compound  symmetry  case  observed  method  remark  result
tetragonal tungsten nitride (W$_4$N$_3$)  I4/mmm  at 4 GPa  -  SCAN  -  DOS within ~0.2 eV of E$_F$ 0.681 states/eV per atom
trigonal WTaSSe$_3$  P3m1  +2.25% biaxial strain parallel to (0001)  -  PBE+D3(BJ)  -  a-axis length 3.391 Å; c-axis lattice parameter 12.45 Å; density ρ 8.488 g cm⁻³; nearest-neighbor distance averaged over all atoms 2.539 Å; shortest bond length from W to its first coordination sphere 2.452 Å; distance from W to its farthest first-shell neighbor 2.567 Å
hexagonal zirconium nitride (Zr$_3$N)  P6$_3$22  -  -  SevenNet-0 (machine-learned potential)  -  ΔE$_f$ -0.99 eV/atom
tetragonal barium copper hafnium oxide (BaCuHfO$_4$)  I4mm  -  -  PBEsol  -  calculated band gap 0.00 eV
monoclinic indium scandium aluminum oxide (InScAl$_2$O$_6$)  P2$_1$/c  +1% biaxial strain parallel to (001), zero out-of-plane strain  -  HSE06  -  calculated direct band gap 3.295 eV
rhombohedral sodium yttrium fluoride (NaYF$_4$)  R$\bar{3}$m  -  -  PBE  -  calculated direct band gap 6.929 eV
tetragonal Pb$_2$SeTe  P4/mmm  uniaxial [110] strain of +0.75%  -  PBE  doubtful: the gap is so narrow that the bands may be inverted  hole effective mass m$_h$* harmonically averaged over directions 0.117 m_e
IrCo2  P-3m1  -  -  r2SCAN  not the ground state  DOS within ~0.2 eV of E$_F$ 1.011 states/eV per atom; avg. Fermi velocity v$_F$ 3.720 10⁵ m/s; spin polarization ratio near the Fermi energy -57.70 %; maximum atom-resolved spin moment 2.027 Bohr magnetons
smithsonite (ZnCO3)  R-3c  +0.5% biaxial strain in the (0001) plane  unstrained ZnCO3 (R-3c): static permittivity = 9.58 (powder, coaxial line at 900 MHz)  PBEsol  -  static ε$_r$ 10.1
NiClBr  -  sheet  -  HSE06  -  maximum atom-resolved spin moment 1.589 Bohr magnetons
cubic Ag-Sn compound AgSn  Pm$\bar{3}$m  -  -  r2SCAN  -  volume 22.1 Å^3/atom
tetragonal tin oxide (SnO$_2$)  I4/m  uniaxial [001] strain of +0.8%  unstrained SnO2 (P42/mnm): volume = 11.92 Å³/atom (diffraction)  vdW-DF-cx  -  volume 15.8 Å^3/atom
WVSiN  Pmm2  -  -  LDA  doubtful  volume 11.8 Å^3/atom
Na2Bi2S3Se  Imm2  -  -  PBE  -  a-axis length 5.726 Å; length of lattice vector b 5.795 Å; c-axis lattice parameter 11.95 Å; density ρ 5.352 g cm⁻³; nearest-neighbor distance averaged over all atoms 2.839 Å
Sr2HfRuO6  I4/m, tetragonal  -  -  SCAN  -  volume 12.8 Å^3/atom
NbTiO4  P4/mmm  +1.6% uniaxial strain along [001]  -  PBEsol  -  volume 9.7 Å^3/atom
Hg3 S1 Se1 Te1  P3m1, no. 156  (0001) biaxial strain, ε = +0.8%  -  PBE0  doubtful: the k-mesh, or the interpolation on it, may be too coarse  calculated direct band gap 0.662 eV
trigonal gallium indium nitride (Ga$_5$InN$_6$)  P3m1  -  -  PBE  -  calculated band gap 0.71 eV
Pb3SSe2  P-3m1  -  -  PBE  -  isotropic shear modulus μ (Hill approximation) 29.31 GPa; aggregate Young's modulus Y (VRH) 73.26 GPa; stiffness matrix element C11 85.72 GPa; stiffness matrix element C12 24.90 GPa; stiffness matrix element C13 35.89 GPa
rhombohedral Ag$_3$BSe$_3$  R$\bar{3}$c  -  -  SevenNet-0 (machine-learned potential)  doubtful: it relaxed to a cell whose proportions differ from the given one's by over 8%  volume 24.5 Å^3/atom
trigonal Al$_2$PAs  P3m1  uniaxial [0001] strain of -0.8%  -  GFN1-xTB (tight binding)  -  volume 21.3 Å^3/atom
hexagonal vanadium rhenium selenide (VReSe$_4$)  P$\bar{6}$m2  -  -  PBE+D3(BJ)  -  density ρ 8.053 g cm⁻³; nearest-neighbor distance averaged over all atoms 2.495 Å; a-axis length 3.297 Å; c-axis lattice parameter 12.12 Å; mean bond length between the V site and its 6 nearest neighbours 2.471 Å
1T-SnSe2  P-3m1  -1% biaxial strain in the (0001) plane  unstrained SnSe2 (P-3m1): band gap = 1.02 eV  HSE06@PBE  -  calculated band gap 0.98 eV
monoclinic hafnium zirconium nitride (HfZr$_2$N$_3$)  P2/m  -  -  PBE  -  density ρ 9.303 g cm⁻³; nearest-neighbor distance averaged over all atoms 2.273 Å; a-axis length 5.606 Å; length of lattice vector b 3.234 Å; c-axis lattice parameter 7.933 Å; lattice angle β of the conventional cell 90.01 deg
monoclinic titanium vanadium boride (Ti$_3$VB$_4$)  Pm  +3% biaxial strain parallel to (001), zero out-of-plane strain  -  PBE  -  nearest-neighbor distance averaged over all atoms 2.092 Å; shortest bond length from V to its first coordination sphere 2.306 Å; distance from V to its farthest first-shell neighbor 2.337 Å
trigonal indium gallium antimonide (InGaSb$_2$)  P3m1  +3% [11$\bar{2}$0]/[1$\bar{1}$00] shear strain  unstrained Ga0.5In0.5Sb (alloy, F-43m): band gap = 0.43 eV  HSE06  doubtful: the step to a band edge, which was taken from another method's bands, may not hold here  calculated band gap 0.00 eV
PbBi2TiO6  R3  -  -  r2SCAN  -  K$_0$ 84 GPa
rhombohedral Pt-Cu-Al compound PtCu$_2$Al  R$\bar{3}$m  -  -  PET-OMat-S (machine-learned potential)  -  lowest zone-center optical phonon frequency (negative if imaginary) 70.83 cm⁻¹
tetragonal Al$_5$Sb$_3$As$_2$  I$\bar{4}$m2  -  -  HSE06  -  calculated direct band gap 1.504 eV
orthorhombic Co-Ag-Cu compound CoAgCu$_2$  Cmmm  -  -  LDA (VWN)  -  magnetic moment 0.37 μB/atom
tetragonal SiGe$_2$C  P$\bar{4}$m2  uniaxial [100] strain of +1.5%  -  GFN1-xTB (tight binding)  without LO-TO splitting  maximum zone-center phonon frequency (no LO-TO splitting) 452 cm⁻¹
hexagonal tin germanide (SnGe)  P6$_3$mc  -  -  PBE  -  isotropic shear modulus μ (Hill approximation) 29.40 GPa; aggregate Young's modulus Y (VRH) 72.68 GPa; stiffness matrix element C11 88.75 GPa; stiffness matrix element C12 28.90 GPa; stiffness matrix element C13 18.54 GPa; stiffness matrix element C33 103.5 GPa